Simulation summary

Mg₂CuAs₂O₈ in #2 was studied in PET-OMat-S (machine-learned potential) (remark: without LO-TO splitting), where its maximum zone-center phonon frequency (no LO-TO splitting) equals 850 cm-1.

K5PtAuO2 in P4/mmm was studied in PBEsol, where its calculated band gap equals 0.00 eV.

Ge7SiC4 in P3m1 was studied in r2SCAN, where its average DOS within approximately ±0.4 eV of the Fermi level equals 0.155 states/eV per atom.

InSnSb (indium tin antimonide) in #186 was studied in LDA, where its average DOS within approximately ±0.2 eV of the Fermi level equals 0.404 states/eV per atom.

Within PBEsol, V4CrCN4 in I4mm (on the lattice of Ti4CrCN4) (remark: doubtful) is found to have an average DOS within approximately ±0.2 eV of the Fermi level of 0.683 states/eV per atom, a spin polarisation in the vicinity of the Fermi level of -13.32 % and a maximum site-projected spin moment of 2.264 μ_B.

intermetallic CaMn₂Sn₂ in #69 (same cell size and shape as CaAg₂Sn₂) was studied in r2SCAN, where its net spin moment equals 1.57 Bohr magnetons per atom.

Within MACE-MPA-0 (machine-learned potential), Mg₃WN₄ (magnesium tungsten nitride) in #12 (+0.5% (001) biaxial strain) is found to have a volume per atom of 12.9 A^3/atom.

SmCuO₃ (samarium copper oxide) in #221 was studied in PBEsol+DMFT, where its maximum dynamically screened moment of a d shell in the paramagnetic state equals 0.091 μ_B, its largest instantaneous d-electron local moment equals 0.947 μ_B and its quasiparticle mass renormalisation equals 1.288.

intermetallic MgFeIrSn in #216 was studied in LDA, where its net spin moment equals 0.04 Bohr magnetons per atom.

Ba₂Ni₂Pd₂Sb₃ (barium nickel palladium antimonide) in #119 was studied in r2SCAN, where its volume per atom equals 24.5 A^3/atom.

ordered Ta₀.₅Nb₀.₅Rh₃ in #123 (-4.5% (001) biaxial strain) was studied in MS1 (remark: doubtful), where its refractive index at a wavelength of 589 nm equals 5.288.

intermetallic MgZrPdAg in #216 was studied in r2SCAN, where its lowest zone-centre optic mode frequency (negative when imaginary) equals 78.63 cm-1.

CuCoP₂O₇ in #5 was studied in r2SCAN0, where its maximum site-projected spin moment equals 2.782 μ_B.

Within PBEsol, HfZrSi₄C₆ in #8 is found to have an electron effective mass m* of 0.31 m0.

Within r2SCAN, CuTlSeS in #81 is found to have a formation energy from the elements of -0.31 eV/atom.

TlInF6 in R-3 was studied in r2SCAN, where its ρ equals 5.993 g cm⁻³, its mean nearest-neighbour (NN) spacing equals 2.095 Å, its unit-cell edge length a equals 5.241 Å, its c-axis length equals 15.14 Å and its mean bond length between the In site and its 6 nearest neighbours equals 2.084 Å.

Ag₂B (silver boride) in #194 was studied in HSE06, where its calculated band gap equals 0.00 eV.

Within PBEsol+DMFT, Ru2Co5Ni in I4/mmm is found to have a maximum dynamically screened moment of a d shell in the paramagnetic state of 0.538 μ_B, a largest instantaneous d-electron local moment of 1.573 μ_B and a quasiparticle mass renormalisation of 1.736.

Cs₂GeCl₅Br in #107 was studied in r2SCAN+D3(BJ) (remark: doubtful: it includes the strain energy of another functional's geometry), where its formation energy from the elements equals -1.68 eV/atom.

Within PBEsol, Hg₂Be₃Se₃Te₂ in #8 ([010] axis strained uniaxially by +1%) is found to have a calculated band gap of 0.54 eV.

Within LDA, TaSi₂C₃ in #156 is found to have an average DOS within approximately ±0.2 eV of the Fermi level of 0.471 states/eV per atom.

Experimentally, MgMnO3 (R-3) has an ordered moment of 2.527 μB (for Mn, 3 K, powder neutron diffraction). MgMnO3 in Cmcm was studied in PBEsol (remark: not the ground state), where its maximum site-projected spin moment equals 2.515 μ_B, its E_MCA (positive: easy axis, negative: easy plane) equals -0.004 meV atom⁻¹, its K_MCA (> 0 for an easy axis) equals -0.053 MJ/m³ and its orbital moment m_orb of the most strongly magnetic element equals -0.025 μ_B.

Ca₂VInAl₂S₈ in #111 was studied in B1WC, where its calculated band gap equals 2.17 eV.

B₂Al₄N₃As₃ in #156 was studied in PET-OMat-S (machine-learned potential) (remark: without LO-TO splitting), where its maximum zone-center phonon frequency (no LO-TO splitting) equals 1041 cm-1.

intermetallic ZrFePd₂ in #139 was studied in r2SCAN-L, where its net spin moment equals 0.62 Bohr magnetons per atom.

As measured, MoTe2 (P63/mmc) has a volume of 24.96 Å³/atom (diffraction). Within rev-vdW-DF2, beta-molybdenum ditelluride is found to have a volume per atom of 25.7 A^3/atom.

MnFe₁₁Ag₄Pd₂Ni₂ in #107 was studied in PET-OMat-S (machine-learned potential), where its volume per atom equals 13.5 A^3/atom.

intermetallic Co₂Ag in #139 was studied in HSE06, where its calculated band gap equals 0.00 eV.

Within rSCAN, Ga₃N₂As in #146 (P = 4.5 GPa) (remark: doubtful: the gap is so narrow that the bands may be crossed or inverted) is found to have a calculated band gap of 0.07 eV.

Within CHGNet 0.3.0+D3(BJ) (machine-learned potential), In3AlP3As in Cm is found to have a volume per atom of 24.4 A^3/atom.

Ag₂HfSeO₆ in #146 was studied in HSE06, where its calculated band gap equals 2.03 eV.

Within HSE06, Ba₄Rh₂AgAuN₂ in #123 (ordered, space group P4/mmm, 0% unlike pairs) is found to have an average DOS within approximately ±0.4 eV of the Fermi level of 0.340 states/eV per atom.